SrCd2P2 (P-3m1): theory against experiment

### Lattice constant a
| source | value | notes |
|---|---|---|
| GGA-PBE | 4.38 Å | calculated |
| r2SCAN meta-GGA | 4.358 Å | calculated |
| GGA-PBEsol | 4.315 Å | calculated |
| measured | 4.338 Å | powder, Guinier X-ray diffraction |

### Band gap
| source | value | notes |
|---|---|---|
| TPSS | 0.89 eV | calculated |
| HSE06 hybrid DFT | 1.48 eV | calculated |
| an optimally tuned hybrid with spin-orbit coupling | 1.44 eV | calculated |
| HSE03 | 1.29 eV | calculated |
| GGA-PBE | 0.72 eV | calculated |
| r²SCAN+rVV10 | 1.24 eV | calculated |
| HSE06 with spin-orbit coupling | 1.47 eV | calculated |
| WC | 0.60 eV | calculated |
| r2SCAN meta-GGA | 1.22 eV | calculated |
| GW (G0W0 from r²SCAN) | 1.50 eV | calculated |
| DFT-LDA | 0.54 eV | calculated |
| GLLB-SC | 1.61 eV | calculated |
| GGA-PBEsol | 0.77 eV | calculated |
| DD-RSH-CAM with spin-orbit coupling | 1.48 eV | calculated |
| measured | 1.29 eV | a direct gap, at 298 K, by photoluminescence, on a powder |

### Lattice constant c
| source | value | notes |
|---|---|---|
| r2SCAN meta-GGA | 7.302 Å | calculated |
| GGA-PBE | 7.319 Å | calculated |
| GGA-PBEsol | 7.191 Å | calculated |
| measured | 7.269 Å | powder, Guinier X-ray diffraction |